At the PBEsol level, ordered In₀.₅Ga₀.₅As (P3m1) (-1.5% biaxial strain in (0001), no Poisson relaxation) shows a min. optical phonon freq. at Γ (imag. as negative) of 41.51 cm⁻¹.
According to HSE06@PBE, I6 Pb1 Rb2 Sn1 (P4/mmm) (with the lattice vectors of Cs₂PbSnI₆) has a theoretical smallest valence-to-conduction band gap at the same k-point of 1.332 eV.
According to optB88-vdW, Te2 Zr1 (P3̄m1) (+2.25% biaxial strain in (0001), no Poisson relaxation) has an average DOS within approximately ±0.2 eV of the Fermi level of 0.250 states/eV per atom, a ⟨vF⟩ of 3.528 10⁵ m/s, a strain-induced change in total energy of 9.744 meV per atom and an average in-plane stress (tensile positive) of 2.059 GPa.
At the PBE+D3(BJ) level, Br2 Ge1 I1 Rb1 (P4/mmm) shows an elastic stiffness coefficient c33 of 54.04 GPa and an elastic stiffness coefficient c44 of 8.14 GPa.
At the PBEsol level, Co2 Si2 Zr1 (I4/mmm) shows an average volume per atom of 13.1 Å3/atom.
At the SevenNet-0 (machine-learned potential) level, Ir1 Mn3 (P6₃/mmc) (+3% strain applied along the [11̄00] axis) shows an average volume per atom of 11.8 Å3/atom.
According to Stillinger-Weber (force field), Te1 Zn1 (biaxially strained by -0.5% in the (001) plane) has an average volume per atom of 28.3 Å3/atom. When unstrained Te1 Zn1 (F-43m) is measured, the volume is 28.08 Å³/atom (diffraction).
According to PBE, Cd1 Co1 O3 (P4/mmm) (at p = 2 GPa) has an average DOS within approximately ±0.2 eV of the Fermi level of 0.583 states/eV per atom, a near-EF spin polarization of -72.29 % and a largest single-site spin moment (m_max) of 1.630 μ_B.
At the HSE06 level, Cu3 Nb1 Se4 (P4̄3m) (with the lattice vectors of Cu₃NbS₄) shows a theoretical Eg of 2.05 eV. As measured, unstrained Cu3 Nb1 Se4 (P-43m) has a band gap of 2.17 eV (powder, diffuse reflectance edge).
According to GW (G₀W₀@PBE), ordered In₀.₅Ga₀.₅N (P3m1) has a theoretical smallest valence-to-conduction band gap at the same k-point of 0.694 eV. Experimentally, In0.5Ga0.5N (alloy, wurtzite, P63mc) has a band gap of 1.75 eV (film, 295 K, optical absorption).
At the PBEsol level, In3Al2N2P3 (R3m) (at 2.5 GPa) shows an average volume per atom of 18.5 Å3/atom.
According to BLYP, ordered Zr₀.₅Ti₀.₅Ir₂ (F4̄3m) (at p = 10 GPa) has an average DOS within approximately ±0.2 eV of the Fermi level of 1.064 states/eV per atom.
According to PBE, Ba1 O2 Pt1 (R3̄m) has an average volume per atom of 23.9 Å3/atom.
According to r²SCAN, Hf1 Se2 (P2₁/c) (+2% biaxial strain in (100), no Poisson relaxation) (remark: without LO-TO splitting) has a highest phonon wavenumber at q = 0 (without LO–TO splitting) of 235 cm⁻¹.
According to GW (G₀W₀@PBE), Bi1 Mg2 Rb2 Sb1 (P4mm) (-1% strain applied along the [001] axis) has a theoretical Eg of 1.02 eV.
According to PBEsol, 6H-ZnS (initial structure: P63mc, variant 2) has an elastic stiffness coefficient c33 of 169.0 GPa, an elastic stiffness coefficient c44 of 31.63 GPa and an energy difference ΔE with respect to the wurtzite phase of -0.21 meV per atom.
According to PBEsol, Ge1 In1 Sr1 (Pnma) (+1% strain applied along the [100] axis) has a theoretical Eg of 0.00 eV.
At the r²SCAN level, Fe1 Na1 O6 Y2 (R3̄) (+1.5% strain applied along the [0001] axis) shows a unit-cell edge length a of 5.594 Å, a lattice parameter c of 13.04 Å, a ρ_calc of 4.972 g/cc, an average nearest-neighbor distance of 1.965 Å, a d_min(O–first shell) of 1.851 Å and a maximum first-shell O–neighbour separation r_max of 1.851 Å.
At the PBEsol level, TiVGe2Si2 (F222) (+3.38% shear strain between [001] and [100]) shows an average nearest-neighbor distance of 2.524 Å, a d_min(Si–first shell) of 2.514 Å and a maximum first-shell Si–neighbour separation r_max of 2.764 Å.
According to SevenNet-l3i5 (machine-learned potential), Ge1 Ni2 Pd2 Si3 (Pm) has a bulk modulus B0 of 150 GPa.
At the HSE06@PBE level, N2 Si1 Zn1 (R3̄m) (-3% biaxial strain in (0001), no Poisson relaxation) shows a theoretical Eg of 3.96 eV.
According to PBEsol, Mg1 N2 Sn1 (I4̄2d) has a me* of 0.13 mₑ.
At the PBEsol level, Pb5 S2 Se1 Te2 (R3m) shows a ρ_calc of 7.574 g/cc, an average nearest-neighbor distance of 2.846 Å, a unit-cell edge length a of 5.233 Å, a lattice parameter c of 39.78 Å and a mean Pb-site bond distance (CN = 4) of 2.985 Å.
According to PBEsol, Nb1 O6 Pb2 Zr1 (P4/mmm) (at p = 20 GPa) has an average volume per atom of 12.5 Å3/atom.
According to PBE, ordered Sn₀.₂Si₀.₈C (I4̄m2) has a unit-cell edge length a of 3.187 Å, a lattice parameter c of 22.70 Å, a ρ_calc of 4.192 g/cc, an average nearest-neighbor distance of 1.934 Å, a d_min(Sn–first shell) of 2.135 Å and a maximum first-shell Sn–neighbour separation r_max of 2.135 Å.
At the PBE level, Cu (biaxially strained by +3% in the (110) plane) shows an average DOS within approximately ±0.2 eV of the Fermi level of 0.311 states/eV per atom, a ⟨vF⟩ of 10.81 10⁵ m/s and an average in-plane stress (tensile positive) of 6.606 GPa.
According to PBEsol, ordered Sn₀.₂Si₀.₃Ge₀.₅ (Cm) (biaxially strained by +1.2% in the (100) plane) has an average volume per atom of 24.4 Å3/atom.
At the PBEsol level, ordered W₀.₅Mo₀.₅N (P6₃/mmc) (-0.75% strain applied along the [0001] axis) shows a mean ε_trans of 0.201 %.
At the CHGNet 0.3.0 (machine-learned potential) level, Co1 Fe2 Pd1 (P4/mmm) (biaxially strained by -1% in the (001) plane) shows a strain-induced change in total energy of 0.377 meV per atom and an average in-plane stress (tensile positive) of -0.526 GPa.
According to r²SCAN, Na2Fe2B2O7 (P-31c) has a largest single-site spin moment (m_max) of 3.980 μ_B.
According to B3LYP, Sr2TiSnO6 (P4/mmm) has a theoretical smallest valence-to-conduction band gap at the same k-point of 4.888 eV.
At the SevenNet-l3i5 (machine-learned potential) level, Cd1 Ge1 H2 O4 (Pm) (biaxially strained by -1% in the (001) plane) shows a strain-induced change in total energy of 1.235 meV per atom and an average in-plane stress (tensile positive) of -2.135 GPa.